| crystal | space group | experiment | theory | enthalpy of formation [eV atom⁻¹] |
|---|---|---|---|---|
| Ba2AlUO6 | Fm-3m | - | r2SCAN | -3.41 |
| IrBi2 | P21/c | - | r2SCAN | 0.01 |
| BaS2O7 | P-1 | - | r2SCAN | -1.94 |
| HoPd4Au2Pb | I4/mmm | - | vdW-DF3-opt2 | -0.51 |
| Ce2SbH3 | P-3m1 | - | r2SCAN | -0.87 |
| Rb3CoF6 | P21/c | - | r²SCAN+U | -2.73 |
| AcTh2PS4 | Pna21 | - | r²SCAN+rVV10 | -2.22 |
| orthorhombic LiMnO2 | - | formation enthalpy = -839.4 kJ/mol (powder, 300 K) | r²SCAN+U | -2.17 |